We ran MACE-MPA-0 (machine-learned potential) on cubic Pd3In [Pm-3m, #221] (-0.75% biaxial strain in the (111) plane) and found that its cell volume per atom is 16.6 Å3/atom. When trigonal GeSi5C5Sn [P3m1, #156] (-0.8% biaxial strain in the (0001) plane) is calculated with TM (remark: doubtful: the cell may not be fully relaxed), the cell volume per atom is 12.2 Å3/atom. We ran r2SCAN meta-GGA on rhombohedral NaNCO [R-3, #148] and found that its cell volume per atom is 17.8 Å3/atom. We ran r2SCAN meta-GGA on Ti3SnO8 [C222] and found that its cell volume per atom is 12.1 Å3/atom. We ran DFT (PBEsol) on tetragonal WPtNi2 [I-4m2, #119] and found that its cell volume per atom is 12.7 Å3/atom. We ran r2SCAN meta-GGA on tetragonal BaPt2Zn2 [I4/mmm, #139] (at 3 GPa) and found that its cell volume per atom is 20.3 Å3/atom. We ran r2SCAN meta-GGA on AgZnVS4 [I-4] and found that its cell volume per atom is 22.8 Å3/atom. We ran HSEsol on hexagonal LaZnGa [P63/mmc, #194] and found that its cell volume per atom is 22.9 Å3/atom. We ran optB88-vdW on orthorhombic Ge2CN4 [Aea2, #41] and found that its cell volume per atom is 14.7 Å3/atom. We ran HSE06 hybrid DFT on orthorhombic VPd2Au [Fmmm, #69] and found that its cell volume per atom is 15.5 Å3/atom. When TiCoPtAl [I-4m2] is calculated with PET-OMat-S (machine-learned potential), the cell volume per atom is 13.9 Å3/atom. We ran MACE-MPA-0 (machine-learned potential) on monoclinic Ca2VO3 [C2/m, #12] and found that its cell volume per atom is 12.7 Å3/atom. We ran PET-OMat-S (machine-learned potential) on CdInAlSe4 [I-4] and found that its cell volume per atom is 28.9 Å3/atom. We ran r2SCAN+D3(BJ) on tetragonal SiBr4 [I-42m, #121] (at 4 GPa) and found that its cell volume per atom is 26.5 Å3/atom. Measurements on SiBr4 (P21/c) at ambient pressure find a volume of 33.91 Å³/atom (147 K, diffraction). We ran DFT-LDA on monoclinic Li2PbGeS3Se [Cm, #8] and found that its cell volume per atom is 20.5 Å3/atom. We ran HSEsol on rhombohedral BaAu3 [R-3m, #166] and found that its cell volume per atom is 25.7 Å3/atom. We ran r2SCAN meta-GGA on BaSe [P63/mmc] and found that its cell volume per atom is 36.3 Å3/atom. Measurements on BaSe (Fm-3m) find a volume of 35.94 Å³/atom (diffraction). We ran PET-OMat-S (machine-learned potential) on In [I4/mmm] and found that its cell volume per atom is 27.5 Å3/atom. As measured, it has a volume of 26.14 Å³/atom (diffraction). When MgAl2SnO6 [R3] (+1% biaxial strain in the (0001) plane) is calculated with MACE-MPA-0 (machine-learned potential), the cell volume per atom is 10.2 Å3/atom. We ran mBEEF on hexagonal YAgAs [P63/mmc, #194] (remark: doubtful: it relaxed to a cell whose proportions differ from the given one's by over 8%) and found that its cell volume per atom is 21.2 Å3/atom. When tetragonal Sr2SeH2 [I4/mmm, #139] is calculated with MACE-MPA-0 (machine-learned potential), the cell volume per atom is 20.2 Å3/atom. We ran HISS on tetragonal HfS [I41md, #109] (-3% biaxial strain in the (001) plane) and found that its cell volume per atom is 16.3 Å3/atom. When orthorhombic Zn4SSe2Te [Pmm2, #25] is calculated with Stillinger-Weber (force field), the cell volume per atom is 23.6 Å3/atom. We ran EAM (force field) on tetragonal PtNiCu2 [I4/mmm, #139] and found that its cell volume per atom is 11.7 Å3/atom.